Simulation summary

Formula, Space group, System, Theory, Result, experimental value
LaCo3PtBe4, I4mm, -, DFT-r2SCAN, largest atom-resolved magnetic moment 1.27 Bohr magnetons; saturation magnetization 0.00 T; absolute spin polarisation at the Fermi level 0.0 %; energy by which FM order is favored over the best competing order -5 meV per magnetic atom, -
LiLuO2 (lithium lutetium oxide), "I41/amd, No. 141", -, r2SCAN+rVV10, heat of formation -3.2 eV atom⁻¹, -
Th3C2S2, "R-3m, No. 166", -, r2SCAN+rVV10, bulk modulus B_0 56 GPa, -
Mn3Zn intermetallic, "P4/mmm, No. 123", -, DFT-r2SCAN, ρ_calc 6.57 g/cc; energy above the convex hull of competing phases 22 meV per atom; energy of cohesion 2.82 eV atom⁻¹; DOS at the Fermi level 0.53 per eV per atom, -
BeNbBO, "Cm, No. 8", -, DFT-PBE, theoretical energy gap 0.0 eV, -
Y2AlGe2 (yttrium aluminum germanide), "Immm, No. 71", -, the RPA on formation and cohesion (on PBEsol's orbitals), compound formation energy from RPA total energies -0.83 eV atom⁻¹; RPA cohesive energy 4.54 eV atom⁻¹, -
FeScO4H2, "Cc, No. 9", -, r2SCAN+U, energy by which FM order is favored over the best competing order -89.8 meV per magnetic atom, -
O3-ScNaO2, "R-3m, No. 166", nonmagnetic calculation, DFT-r2SCAN, V/N 12 Å3/atom, ScNaO2 (R-3m): volume 11.77 Å³/atom (diffraction)
Cs2CaTe2 (cesium calcium telluride), "Cmc21, No. 36", -, DFT-PBE, total magnetic moment per atom 0.0 Bohr magnetons per atom, -
Li4Mg3HgAs4, P-43m, -, "PBEsol, at 300 K with vibrations", vibrationally corrected PBEsol equilibrium volume at room temperature 20.01 Å3/atom, -
Cm3NiPd2, Pnma, -, DFT-r2SCAN, V/N 22 Å3/atom, -
LiYCdTe3 (lithium yttrium cadmium telluride), "R3m, No. 160", -, r2SCAN+rVV10, heat of formation -1.2 eV atom⁻¹, -
Cs2O (cesium oxide), "Fd-3m, No. 227", -, DFT-PBE, V/N 37 Å3/atom, Cs2O (R-3m): volume 33.10 Å³/atom (diffraction)
BaCuMnS3 (barium copper manganese sulfide), "Cmcm, No. 63", -, DFT-r2SCAN, V/N 21 Å3/atom, -
TiGa3 intermetallic, "P63/mmc, No. 194", -, DFT-r2SCAN, heat of formation -0.3 eV atom⁻¹, -
Sr2TeO5, "C2/m, No. 12", -, DFT-PBE, total magnetic moment per atom 0.0 Bohr magnetons per atom, -
CsTlWO4 (cesium thallium tungsten oxide), "P-3m1, No. 164", -, DFT-HSE06, theoretical E_g (direct) 5.29 eV; ρ_calc 6.15 g/cc; energy above the convex hull of competing phases 20 meV per atom, -
PbThO3 (lead thorium oxide), "P21/m, No. 11", -, DFT-HSE06, theoretical E_g (direct) 3.67 eV, -
ZnTlP (zinc thallium phosphide), "P213, No. 198", -, DFT-HSE06, theoretical energy gap 1.2 eV, -
TiRa4Si3O12, "P1, No. 1", -, the Bethe-Salpeter equation (on r2SCAN's bands), "Bethe-Salpeter binding energy E_b of the first singlet exciton 1.952 eV; first bright exciton energy above S_1 1130 meV; energy of the first non-dark singlet exciton relative to the lowest singlet 0.000 meV; total oscillator strength of the lowest bright exciton 0.10 per nm³; f_osc (first bright exciton, optimal polarization) 0.3 per nm³; singlet–triplet exchange splitting of the lowest exciton 142.4 meV", -
Cs2TiF6 (cesium titanium fluoride), "P-3m1, No. 164", -, r2SCAN+rVV10, theoretical E_g (direct) 5.57 eV, -
Sr7Fe2O10 (strontium iron oxide), "R-3m, No. 166", -, DFT-r2SCAN, heat of formation -2.6 eV atom⁻¹, -
CsLuSnS4 (cesium lutetium tin sulfide), "P21, No. 4", -, r2SCAN+rVV10, heat of formation -1.4 eV atom⁻¹, -
perovskite NiNaF3, -, -, r2SCAN+U fit to orders, magnon bandwidth W from a fit to the energies of magnetic configurations 40 meV; paramagnetic Curie temperature θ_p by total-energy mapping of magnetic orders -155 K; spin-wave speed c from a spin model fitted to the energies of magnetic orderings 13.5 km/s; T_N^MF (total-energy mapping) 152 K, Curie-Weiss temperature -280 K (orthorhombic)